- ordered ZnSe0.375Te0.625 (Cm), neutral Se-on-Te antisite (SeTe) (site 3 of 5), 32-atom cell: hybrid DFT (HSE06) calculated widest band gap in the vicinity of the Fermi level 1.743 eV, calculated electronic gap between occupied and empty levels 1.743 eV
- scheelite GdNbO4(101) surface, 4.7 Å film: hybrid DFT (HSE06) (remark: doubtful: the cells may differ in a second way, such as a distortion that only some of them made, so their differences needn't come from the stated change) calculated energy gap 4.8 eV [lab value: bulk GdNbO4 (monoclinic fergusonite, C2/c): band gap = 4.93 eV (powder, UV-vis diffuse reflectance)]